formula	symmetry	theory	volume [Å3/atom]	expt.
orthorhombic ordered Sr0.5Ca0.5TiO3	Imm2, no. 44	DFT (LDA)	11.2	-
Cs2NaInF6 double perovskite	-	DFT (PBE)	18.6	volume = 17.65 Å³/atom (diffraction)